{"formula": "monoclinic GeN8Si5", "sg": "Pm, No. 6", "case": "uniaxially strained by +1.5% along [010]", "xc": "PBE", "longest Si bond length in the first coordination shell [Å]": 1.779, "mean ε_trans [%]": -0.273}
{"formula": "rhombohedral Ag2NiRu", "sg": "R3m, No. 160", "xc": "PW91", "remark": "doubtful: it includes the strain energy of another functional's geometry", "ΔEf [eV per atom]": 0.27}
{"formula": "orthorhombic B4ScTa", "sg": "Pmmm, No. 47", "case": "(001) plane strained biaxially by -1.5%", "xc": "revPBE", "density of states within about 0.2 eV of the Fermi energy [states/eV per atom]": 0.114}
{"formula": "orthorhombic Au3CuSn2", "sg": "Immm, No. 71", "xc": "PBE", "remark": "doubtful: it relaxed to a cell whose proportions differ from the given one's by over 8%", "density of states within about 0.2 eV of the Fermi energy [states/eV per atom]": 0.333}
{"formula": "tetragonal MoNi", "sg": "P4/mmm, No. 123", "case": "(001) plane strained biaxially by +0.8%", "xc": "PBEsol", "lowest zone-center optical phonon frequency (negative if imaginary) [1/cm]": 183.3}
{"formula": "tetragonal NaO", "sg": "P42/mmc, No. 131", "xc": "PBEsol", "ρ [g/cm³]": 1.968, "average nearest-neighbor distance [Å]": 2.144, "lattice parameter a [Å]": 4.020, "unit cell dimension c [Å]": 4.071, "average distance from the Na site to its 4 nearest neighbors [Å]": 2.253, "observed": "NaO (P-62m): density 2.55 g/cm³ (293 K)"}
{"formula": "tetragonal CaO6SrTi2", "sg": "P4mm, No. 99", "xc": "PBEsol", "calculated direct band gap [eV]": 2.443}
{"formula": "tetragonal B2CPd2Y", "sg": "I4/mmm, No. 139", "xc": "PBE", "ρ [g/cm³]": 7.247, "average nearest-neighbor distance [Å]": 1.932, "lattice parameter a [Å]": 3.774, "unit cell dimension c [Å]": 10.79, "average distance from the Pd site to its 4 nearest neighbors [Å]": 2.248, "observed": "a = 3.76 Å"}
{"formula": "tetragonal Hg7S5Se2", "sg": "I-4m2, No. 119", "xc": "HSE06", "calculated direct band gap [eV]": 0.202}
{"formula": "cubic Cs2HgSe", "sg": "Fm-3m, No. 225", "case": "constrained to the Cs2HgTe lattice", "xc": "PBEsol", "remark": "doubtful", "Poisson's ratio from the Hill-averaged bulk and shear moduli": 0.231}
{"formula": "CdCl4Zn", "case": "isolated sheet, constrained to the MgZnCl4 lattice", "xc": "r2SCAN+D3(BJ)", "calculated energy gap [eV]": 5.03}
{"formula": "rhombohedral I2Mg", "sg": "R-3m, No. 166", "case": "(0001) plane strained biaxially by +1.5%", "xc": "HSEsol", "calculated direct band gap [eV]": 4.446}